Crystal, Space group, Case, Theory, Remark, V/N [Å^3/atom], expt.
Cu2IrHg, P4/mmm, -, PET-OMAD-S (machine-learned potential), -, 14.0, -
Sr3YO, Pm-3m, -, optB88-vdW, -, 31.1, -
MoW3, Immm, biaxially strained by -2% in the (010) plane, SCAN+rVV10, -, 15.2, -
Hg2MgZn3S4Se2, Pm, -, MACE-MPA-0+D3(BJ) (machine-learned potential), -, 23.0, -
LaGaSe2, R-3m, -, WC, -, 28.7, -
Cu3Si, P4/mmm, -, r2SCAN, -, 11.8, -
RuO4, C2/c, at 6 GPa, r2SCAN+D3(BJ), -, 12.1, -
LaHTeSe, Pm, -, WC, -, 26.2, -
Cd2Pb2STe3, P3m1, -, LDA, -, 35.6, -
PtCu3, Pmmm, -, MS1, -, 12.2, -
Ga4P3As, P3m1, -, GFN1-xTB (tight binding), -, 22.9, -
InGa3As4, R3m, -, LDA, -, 23.6, -
Hf2TaNbGe2, Immm, -, r2SCAN+D3(BJ)-ATM+SOC, -, 18.0, -
Na2H2SSe, Pm, -, SevenNet-l3i5 (machine-learned potential), doubtful: it relaxed to a cell whose proportions differ from the given one's by over 8%, 19.3, -
Sr3BN3, P4/mmm, -, PBEsol, -, 17.1, -
CaLaRhPt, Amm2, -, PBEsol, doubtful: it relaxed to a cell whose proportions differ from the given one's by over 8%, 22.5, -
Li3H2F, Immm, -, PET-MAD-S 1.6 (machine-learned potential), -, 8.0, -
bcc vanadium metal, -, +0.75% uniaxial deformation along [111], AM05, -, 13.0, unstrained V (Im-3m): volume = 13.88 Å³/atom (diffraction)
SnPtS3Te, P3m1, -, rVV10, -, 23.1, -
YGaO3, Pcca, -, PBEsol, -, 12.4, -
TiOsAl2, F-43m, -, PBEsol, -, 14.2, -
RhAsSe, P213, -, HSE06, -, 17.4, -
PbSc2SnO6, R3, -, PBEsol, -, 12.9, -
Ti2NbMoN2, Imm2, -, r2SCAN, -, 12.8, -